{"formula": "HfSnSe4", "case": "freestanding sheet, keeping the HfSnS4 lattice", "xc": "DFT (r2SCAN)", "mean density of states in a window of roughly ±0.2 eV centred on E_F [states/eV per atom]": 0.149}
{"formula": "ZrSSe", "case": "freestanding sheet", "xc": "optB88-vdW", "remark": "doubtful", "IP [eV]": 5.97}
{"formula": "InAl2PAs2", "sg": "I-4m2, No. 119", "case": "at 2 GPa", "xc": "GLLB-SC", "computed energy band gap [eV]": 2.35}
{"formula": "TiGe", "sg": "F-43m, No. 216", "xc": "PET-OMat-S (machine-learned potential)", "remark": "without LO-TO splitting", "top zone-centre optical mode [cm-1]": 246}
{"formula": "NaBiTi2O6", "sg": "P4mm, No. 99", "xc": "DFT-PBE", "B_0 [GPa]": 62}
{"formula": "HfRuN2", "sg": "P4/mmm, No. 123", "xc": "DFT-PBEsol", "lowest zone-centre optic mode frequency (negative when imaginary) [cm-1]": -141.4}
{"formula": "demicheleite-(Cl) (BiSCl)", "sg": "Pnma", "case": "+4.5% uniaxial strain along [001]", "xc": "PET-OMat-S+D3(BJ) (machine-learned potential)", "V/N [Å^3/atom]": 25.6, "experimental value": "unstrained BiSCl (Pnma): volume 25.33 Å³/atom (diffraction)"}
{"formula": "Ca2HgSb", "sg": "Fm-3m, No. 225", "xc": "DFT-PBEsol", "B_0 [GPa]": 41}
{"formula": "SnSe", "case": "freestanding sheet, biaxial strain ε_∥ = +2%", "xc": "revPBE", "remark": "doubtful", "electron effective mass [m0]": 0.24}
{"formula": "Nb3Ta3Al2", "sg": "R32", "xc": "PET-OMAD-S (machine-learned potential)", "lowest zone-centre optic mode frequency (negative when imaginary) [cm-1]": 85.07}
{"formula": "ScGaN2", "sg": "P4/mmm, No. 123", "case": "biaxial ε_∥ = +3%, (001) plane", "xc": "DFT-PBE", "strain perpendicular to the (001) plane [%]": -2.255}
{"formula": "MgZn3O4", "sg": "P3m1", "case": "-0.5% biaxial strain in the (10-10) plane", "xc": "DFT-PBEsol", "c [Å]": 20.64, "ρ [g/cc]": 5.000, "average nearest-neighbor distance ⟨d_NN⟩ [Å]": 1.970, "d_min(O–first shell) [Å]": 1.957, "d_max from O to its first coordination shell [Å]": 1.985, "strain perpendicular to the (10-10) plane [%]": 0.549}
{"formula": "C40 CrSi2", "xc": "DFT (LDA)", "V/N [Å^3/atom]": 11.5, "experimental value": "volume 12.02 Å³/atom (diffraction)"}
{"formula": "rock-salt TiC", "xc": "DFT-PBEsol", "V/N [Å^3/atom]": 9.9, "experimental value": "volume 10.13 Å³/atom (diffraction)"}
{"formula": "NiNaF3", "sg": "Pm-3m, No. 221", "case": "keeping the NiHgF3 lattice", "xc": "hybrid DFT (HSE06)", "magnetic moment [μB/atom]": 0.40, "experimental value": "unstrained NiNaF3 (phase not stated): saturation moment per atom 0.0118 μB (in a saturating field, 77 K, weak ferromagnetic moment of canted antiferromagnet)"}
{"formula": "Si3Ge3N8", "sg": "Pm, No. 6", "case": "under +3% shear between [100] and [010]", "xc": "HSE06@PBE", "computed energy band gap [eV]": 4.56}
{"formula": "Ba3CaCl8", "sg": "Pm-3m, No. 221", "xc": "DFT-PBE", "E_f [eV/atom]": -2.55}
{"formula": "InSbSTe2", "sg": "R3m, No. 160", "xc": "HSE06@PBE", "remark": "doubtful: the step to a band edge, which was taken from another method's bands, may not hold here", "computed lowest direct bandgap [eV]": 0.602}
{"formula": "Al2PSb", "sg": "R-3m, No. 166", "xc": "LDA (VWN)+SOC", "remark": "doubtful", "average Fermi velocity [10⁵ m/s]": 9.696}
{"formula": "Li2TaNbO6", "sg": "R3, No. 146", "case": "-2% axial strain in the [0001] direction", "xc": "HSE06@PBE", "computed energy band gap [eV]": 5.50}
{"formula": "reidite-type HfSiO4", "xc": "HSE06@PBE", "computed energy band gap [eV]": 6.86, "experimental value": "HfSiO4 (amorphous): band gap 6.0 eV"}
{"formula": "MnFe3", "sg": "P4/mmm, No. 123", "xc": "RPBE", "mean density of states in a window of roughly ±0.2 eV centred on E_F [states/eV per atom]": 1.099, "average Fermi velocity [10⁵ m/s]": 2.679, "spin polarization near the Fermi level [%]": 49.90, "largest on-site spin moment [Bohr magnetons]": 2.199}
{"formula": "Mg4GeSnO8", "sg": "P2/m, No. 10", "case": "keeping the Mg4HfSnO8 lattice", "xc": "LDA+U", "m_h* (harmonic average over directions) [m0]": 1.742}
{"formula": "HfSiC2", "sg": "P63mc, No. 186", "case": "keeping the TiSiC2 lattice", "xc": "DFT-PBEsol", "remark": "without LO-TO splitting", "top zone-centre optical mode [cm-1]": 939}
{"formula": "Mn", "sg": "Fm-3m, No. 225", "xc": "DFT-PBE", "remark": "doubtful", "single-crystal elastic constant C44 [GPa]": 177.7, "Poisson's ratio from the Hill-averaged bulk and shear moduli": 0.295, "polycrystalline longitudinal sound velocity [km s⁻¹]": 7.419, "polycrystalline transverse sound velocity [km s⁻¹]": 4.003, "Debye temperature from elastic constants [K]": 601.6, "experimental value": "Mn (A12, I-43m): transverse speed of sound 3280 m/s; Mn (I-43m): longitudinal speed of sound 5.56 km/s (298 K), Debye temperature 420 K; Mn (cubic): Poisson's ratio 0.24"}
{"formula": "TiAl", "sg": "P-6m2, No. 187", "case": "at 4 GPa", "xc": "DFT-PBEsol", "cell parameter a [Å]": 2.809, "c [Å]": 4.579, "ρ [g/cc]": 3.971, "average nearest-neighbor distance ⟨d_NN⟩ [Å]": 2.806, "d_min(Ti–first shell) [Å]": 2.806, "d_max from Ti to its first coordination shell [Å]": 2.809, "experimental value": "TiAl (P4/mmm) at ambient pressure: density 3.8 g/cm³"}
{"formula": "Hf2TaS3Se3", "sg": "P3m1, No. 156", "case": "biaxial ε_∥ = -3.6%, (0001) plane", "xc": "PBE+D3(BJ)", "mean density of states in a window of roughly ±0.2 eV centred on E_F [states/eV per atom]": 0.311, "E(ε) − E(0) [meV atom⁻¹]": 30.29, "average in-plane normal stress (+ tensile, − compressive) [GPa]": -6.212}
{"formula": "TaWCo6", "sg": "P4/mmm, No. 123", "xc": "DFT-PBEsol", "mean density of states in a window of roughly ±0.2 eV centred on E_F [states/eV per atom]": 0.968}
{"formula": "Pt5PdGe2Si", "sg": "Amm2", "case": "+2.4% biaxial strain in the (001) plane", "xc": "MACE-MPA-0 (machine-learned potential)", "E(ε) − E(0) [meV atom⁻¹]": 6.852, "average in-plane normal stress (+ tensile, − compressive) [GPa]": 2.906}
{"formula": "Co2SiO4", "sg": "Fd-3m, No. 227", "case": "biaxial ε_∥ = -3%, (001) plane", "xc": "DFT (LDA)", "spin polarization near the Fermi level [%]": -98.86, "largest on-site spin moment [Bohr magnetons]": 2.590, "experimental value": "unstrained Co2SiO4 (Pnma): ordered moment 3.9 μB (for Co, 4.2 K, Co1 (4a) site, neutron diffraction)"}
{"formula": "monoclinic ZrO2", "xc": "GW (G0W0@PBE)", "computed lowest direct bandgap [eV]": 5.166, "experimental value": "smallest direct gap 5.3 eV (monoclinic, electron energy loss spectroscopy)"}
{"formula": "Ag2PdSn", "sg": "F-43m, No. 216", "xc": "MACE-MPA-0 (machine-learned potential)", "V/N [Å^3/atom]": 18.3}